Simulation summary

crystal, space group, case, method, volume per atom [A^3/atom], observed
tetragonal F4K2Pd, I4/mmm, -, PBE, 18.0, -
orthorhombic BaO6SrTi2, Pmm2, "ε_[001] = +2.4%, uniaxial", PBEsol, 12.5, -
orthorhombic BaHf2O6Sn, Amm2, "ε_[100] = +1.5%, uniaxial", PBE, 15.0, -
tetragonal DyEu4InTl2, I4/mcm, -, PBE+U, 34.7, -
rhombohedral SiSn, R-3m, -, PBEsol, 26.7, -
hexagonal Ho, P63/mmc, -, CHGNet 0.3.0 (machine-learned potential), 31.0, volume 31.12 Å³/atom (diffraction)
tetragonal Si3TiV4, I4/mcm, +1.5% equibiaxial strain in (001), r2SCAN, 13.5, -
rhombohedral BN2Sc, R3m, -, PET-OMat-S (machine-learned potential), 10.2, -
cubic GeMg2, -, -, vdW-DF-cx, 22.2, -
monoclinic Hf3N5Ti2, C2/m, -, PET-OMAD-S (machine-learned potential), 10.6, -
La2F3Br3, P-6, -, PET-MAD-S 1.6 (machine-learned potential), 22.0, -
VCoSi, Amm2, -, PBEsol, 11.4, "VCoSi (Pnma): volume 12.23 Å³/atom (293 K, diffraction)"